| formula | space group | system | experiment | functional | remark | result |
|---|---|---|---|---|---|---|
| Nb₃MoAl₄ | Pmm2 | - | - | DFT-HSE06 | doubtful: it includes the strain energy of another functional's geometry | energy relative to the I4mm order -4.034 meV/atom |
| HfZr2Pt4Ge4 | Immm | - | - | DFT-PBEsol | without LO-TO splitting | highest zone-center phonon frequency 293 cm-1 |
| Hf₃Ru₄Zn | R3̄m | +2% (0001) biaxial strain | - | DFT-r2SCAN | - | density of states within about 0.2 eV of the Fermi level 0.444 states/eV per atom; energy relative to the unstrained cell 13.37 meV/atom; mean in-plane stress, positive in tension 6.604 GPa |
| Ta₂Ni₃PdAu₂ | Ibam | Ibam ordering, 25% unlike pairs | - | SevenNet-l3i5 (machine-learned potential) | doubtful: it relaxed to a cell whose proportions differ from the given one's by over 8% | energy relative to the C222 order -41.48 meV/atom |
| Hf₂CrMn | Fm3̄m | uniaxially strained by -3% along [111] | - | DFT-r2SCAN | - | volume 16.5 Å³/atom |
| Co₄Pd₃Ni₂ | C2/m | - | - | DFT (LDA) | - | calculated band gap 0.00 eV |
| CrIrGa | P3m1 | - | - | DFT-PBEsol | doubtful | calculated band gap 0.00 eV |
| LaNi2AsN | Cmcm | +3% shear strain between [001] and [010] | - | PET-OMat-S (machine-learned potential) | - | energy relative to the unstrained cell 2.639 meV/atom; shear stress 1.947 GPa |
| SrCa₂TeN₄ | Pmn2₁ | - | - | PET-MAD-S 1.6 (machine-learned potential) | - | formation energy -0.60 eV/atom |
| rhombohedral MoS₂ | - | - | volume = 17.61 Å³/atom (diffraction) | r²SCAN+D3(BJ) | - | volume 17.8 Å³/atom |
| HfNiAgAl | F4̄3m | - | - | DFT-HSE06 | - | calculated band gap 0.00 eV |
| CaAgAs | I41md | - | CaAgAs (P-62m): volume = 21.32 Å³/atom (diffraction) | DFT-PBEsol | - | volume 22.7 Å³/atom |
| CsPbBr₃ | Cmcm | uniaxially strained by +2% along [100] | - | DFT-HSE06 | - | calculated smallest direct gap 3.694 eV; energy relative to the unstrained cell 1.062 meV/atom; uniaxial stress, positive in tension 0.438 GPa |
| AgLiWO₄ | I4̄ | at the lattice parameters of NaLiWO₄ | - | DFT-PBEsol | - | mean distance to the nearest neighbour 1.902 Å; mean distance from the Ag site to its 4 nearest neighbours 2.339 Å |
| Au2Al | P63/mmc | - | - | DFT-r2SCAN | - | volume 16.6 Å³/atom |
| Zr4RuAlC2 | P-6m2 | at 8 GPa | - | DFT-PBEsol | - | volume 15.3 Å³/atom |
| HfSnS₂Se₂ | P2/m | - | - | rev-vdW-DF2 | - | formation energy -0.94 eV/atom |
| Nb₂MoGe₂Si₄ | C2 | under 6 GPa pressure | - | DFT-PBEsol | - | volume 14.1 Å³/atom |
| 8H-ZnS | - | -1.2% (112̄0) biaxial strain | unstrained ZnS (phase not stated): electron mass = 0.28 m_e (at Γ) | N12 | - | mean electron effective mass 0.20 m_e |
| Mg₂ZnSb₂ | Ibam | - | - | DFT-r2SCAN | - | formation energy -0.29 eV/atom |
| Mg₅Pd₃ | Cmmm | - | - | MACE-MPA-0 (machine-learned potential) | - | lowest optical phonon at the zone centre (negative if imaginary) 67.90 cm⁻¹ |
| LaZrAgN | Cmcm | - | - | PET-MAD-S 1.6 (machine-learned potential) | - | formation energy -1.06 eV/atom |
| NaC9H7O7 | P-1 | -1% uniaxial strain along [001] | - | TASK | doubtful | hole mass (harmonic mean over directions) 3.047 m_e |
| CoAg | R3̄m | AFM, alternating (0001) planes | - | DFT-PBEsol | - | lattice constant a 2.673 Å; lattice constant c 13.32 Å; density 10.08 g/cm³; mean distance to the nearest neighbour 2.673 Å |